DFT results

formula  space group  case  functional  remark  result  experiment
Sr₂Tl  P6̄2m, No. 189  -  r²SCAN  -  modulus of rigidity 12 GPa; elastic modulus 31 GPa  -
(1 0 4̄)-oriented CsNb₃Se₃ surface  P2₁/m, No. 11  -  r²SCAN  perhaps lowered by a distortion  surface energy σ 0.2 J/m^2  -
Sc3Mg7N2  R-3m  -  r²SCAN  -  formation energy per atom -0.7 eV atom⁻¹  -
(0001)-oriented WMo₃Se₂S₆ surface  P3m1, No. 156  -  r2SCAN+rVV10  -  surface energy σ 0.2 J/m^2  -
MgAgSb  I-4c2  -  HSE  -  computed band gap 0.3 eV  band gap = 0.16 eV (estimate from experiment)
LiVO₃ (lithium metavanadate)  R3c, No. 161  -  r²SCAN  -  largest squared coupling factor of the longitudinal thickness mode 38.9 %; d33,max 92.5 pC/N; highest longitudinal piezoelectric stress constant 3.74 C m⁻²; maximum e31,f 6.17 C m⁻²; highest longitudinal piezoelectric g constant 166.1 mV m/N; maximum piezoelectric energy-harvesting FOM (e31,f)²/(ε_0ε_r) 77.6 GPa  -
LiMg4Cu4Ge4  P-43m  wavelength: 633, thickness: 10  GGA-PBEsol  -  lowest plasma energy ħω_p over all polarisations 5.84 eV; Ep,mid/Ep,max of the three principal plasma energies 1; spectral width of the transparent region above the lowest plasmon frequency 0.00 eV; 633 nm reflectivity 16 %; negative of the ratio of the real to the imaginary part of the permittivity at 633 nm 0.00; color coordinate L* 66  -
Cu3VSe4  P-43m  -  r²SCAN  -  modulus of rigidity 24 GPa; elastic modulus 59 GPa  -
ScRh4Zn3  R-3m  -  r²SCAN  -  spin polarization of the current (negative for minority spin) 0.00 %; lowest plasma frequency ωp along any direction 5.12 eV; largest plasma energy ħω_p along any direction 5.28 eV; product of bulk resistivity and electron mean free path 10.9 10⁻¹⁶ Ω m²; ρλ along the best axis 10.8 10⁻¹⁶ Ω m²; resistivity times electron mean free path along the axis where the product is largest 11.2 10⁻¹⁶ Ω m²  -
AlB₂ (aluminum diboride)  I4₁/amd, No. 141  -  r²SCAN  -  formation energy per atom 0.1 eV atom⁻¹  AlB2 (hexagonal, P6/mmm): formation enthalpy = -67 kJ/mol
GdLuO₂(O₂)  Cm, No. 8  temperature: 300  GGA-PBEsol  without scattering by spins  phonon thermal conductivity κph in the best heat-conducting direction at 300 K (Boltzmann transport, PBEsol functional) 15.23 W/m-K; directionally averaged isotopically pure lattice thermal conductivity κ_lat at 300 K from the Boltzmann transport equation with the PBEsol functional 14.21 W/m-K; κL along a at 300 K (PBEsol, phonon BTE) 14.81 W/m-K; κph,b (300 K, PBEsol BTE) 14.73 W/m-K; phonon contribution to the thermal conductivity along c at 300 K (Peierls–Boltzmann equation, GGA-PBEsol) 12.64 W/m-K  -
LaY₃O₆  Ia3̄, No. 206  -  HSE  -  volume 16 Å3/atom  -
V₂Ni₂Ga₂Ge₇  Imm2, No. 44  -  HSE  -  D_calc 5.79 g cm⁻³; decomposition energy ΔEd (compound minus competing phases) 233 meV/atom  -
CsRh5S8  C2/m  no spin  r²SCAN  -  volume 19 Å3/atom  -
GeSeS  I2₁2₁2₁, No. 24  -  r2SCAN with the gap of HSE06, with independent particles  -  extinction coefficient κ of the film at a wavelength of 193 nm 1.99; refractive index n of the film at 193 nm 2.17  -
(3 3 1)-oriented Ta₂MoFe surface  Fm3̄m, No. 225  -  r²SCAN  -  workfunction 4.3 eV  -